DFT results

CoN [F-43m, No. 216], under 6 GPa
functional: HISS
computed band gap: 0.00 eV

Mg3Te2S [Cc, No. 9], under 1.5 GPa
functional: r2SCAN meta-GGA
computed band gap: 3.07 eV

TiMoRu2 [Cmcm, No. 63]
functional: HSE06 hybrid DFT
computed band gap: 0.00 eV

Mo3Ni2 [C2/m]
functional: HISS
computed band gap: 0.00 eV

Pb3Hf2O7 [I4/mmm, No. 139]
functional: HSE06 hybrid DFT
computed band gap: 3.05 eV

Ga2SeTe2 [Cc, No. 9]
functional: GAM
computed band gap: 0.98 eV
lab value: Ga2SeTe2 (defect zincblende, vacancies without long-range order, F-43m): band gap = 1.27 eV (optical transmission and reflectance)

Mg3Zn2HgS6 [P3m1, No. 156]
functional: PBEsol+SOC
computed band gap: 1.14 eV

SnSe2 [R-3m], at 4.5 GPa
functional: r2SCAN+rVV10
remark: doubtful: the gap is so narrow that the bands may be crossed or inverted
computed band gap: 0.05 eV
lab value: SnSe2 (P-3m1) at ambient pressure: band gap = 1.2 eV (300 K, optical absorption)

PtPd3Mn4 [I4/mmm, No. 139], -3.6% [100] uniaxial strain, lateral dimensions fixed
functional: HSE06 hybrid DFT
computed band gap: 0.00 eV

TaWAl2 [Pm, No. 6]
functional: OFR2
computed band gap: 0.00 eV

Cd4Zn2SeS3Te2 [C2, No. 5], under biaxial strain of -1.5% in the (001) plane
functional: DFT (PBEsol)
computed band gap: 0.58 eV

AgSb [I41/amd]
functional: DFT (PBEsol)
computed band gap: 0.00 eV

ordered Cd0.75Hg0.25S [R3m, No. 160]
functional: HSE06 hybrid DFT
computed band gap: 1.44 eV

AlGeTe3 [C2/m, No. 12]
functional: HSE06 hybrid DFT
computed band gap: 1.69 eV

CaGe3S4 [Pm, No. 6], under biaxial strain of -2.4% in the (010) plane
functional: evGW0@r2SCAN
computed band gap: 0.88 eV

CaZn7O8 [P3m1], +2.25% biaxial strain in the (10-10) plane, other dimensions held
functional: r2SCAN meta-GGA
computed band gap: 1.44 eV